Formula  Space group  Case  Functional  Drude plasma energy ħω_p [eV]  expt.
CsCuICl<sub>2</sub>  I4/mcm, No. 140  -  r2SCAN+rVV10, from the optical spectrum  2.16  -
BaBi2Sb  P4/mmm  -  r2SCAN, from the optical spectrum  6.28  -
tetragonal BaNi<sub>2</sub>As<sub>2</sub>  I4/mmm, No. 139  -  r2SCAN, from the optical spectrum  4.54  plasma energy 4.33 eV (single crystal, in the basal plane, 300 K, reflectance)
Cu<sub>2</sub>PdSn  F-43m, No. 216  -  r2SCAN+rVV10, from the optical spectrum  8.18  -
Nb<sub>4</sub>B<sub>7</sub>  P-6m2, No. 187  -  r2SCAN, from the optical spectrum  4.63  -
Ba2MgGa3  Cm  -  r2SCAN, from the optical spectrum  2.85  -
BaAcTe<sub>2</sub>  R-3m, No. 166  -  r2SCAN+rVV10, from the optical spectrum  3.78  -
ScGa<sub>3</sub>Al<sub>2</sub>  P4mm, No. 99  -  r2SCAN, from the optical spectrum  5.62  -
niobium tin carbide MAX phase  -  -  r2SCAN, from the optical spectrum  5.50  -
Li<sub>2</sub>Sc<sub>3</sub>O<sub>5</sub>  C2/m, No. 12  wavelength: 633, thickness: 200  PBEsol, from the optical spectrum  3.30  -
LuGeTe4  Cmcm  -  r2SCAN+D4, from the optical spectrum  5.10  -
RbCdIn<sub>6</sub>  P4/mmm, No. 123  -  r2SCAN+rVV10, from the optical spectrum  3.97  -